## NiCoPt₂O₆ (space group Cmmm, No. 65)
r2SCAN+U results
bulk modulus: 228 GPa

## 2H-silver gallium oxide (space group P6₃/mmc, No. 194)
DFT-HSE06 results
calculated least direct gap: 3.42 eV
experimental value: AgGaO2 (Pna21): band gap = 2.19 eV (powder)

## K₄Fe₄O₇Cl₂ (space group P3̄, No. 147)
DFT-PBE results
net moment: 0.00 μB/atom

## Rb₂PtH₄ (space group I4/mmm, No. 139)
DFT-HSE06 results
calculated least direct gap: 3.72 eV

## lead selenide (space group R3m, No. 160)
r2SCAN+rVV10 results
volume: 32.4 Å³/atom
experimental value: PbSe (Fm-3m): volume = 28.71 Å³/atom (diffraction)

## Mn₃Ta₆O₁₁ (space group P3̄m1, No. 164)
r2SCAN+U results
volume: 11.8 Å³/atom

## CsYb2Br5 (space group I4/mcm), gap: own, wavelength: 589, thickness: 500
r2SCAN+rVV10 results
birefringence at 589 nm: 0.069

## Pd2Sn4Bi3 (space group R-3m)
DFT-r2SCAN results
volume: 26.8 Å³/atom

## BaMnS6 (space group R-3)
DFT-r2SCAN results
density: 3.61 g/cm³
energy above competing phases: 36 meV/atom
cohesive energy: 3.77 eV/atom

## BeCrCl4 (space group P42/mcm)
r2SCAN+U results
volume: 28.4 Å³/atom

## Li14Si5 (space group R-3m)
DFT-PBE results
density: 1.44 g/cm³
energy above competing phases: 24 meV/atom
cohesive energy: 2.63 eV/atom
states at Fermi level: 0.32 per eV per atom

## Ca₃Al₂As₄ (space group C2/c, No. 15)
DFT-r2SCAN results
net moment: 0.00 μB/atom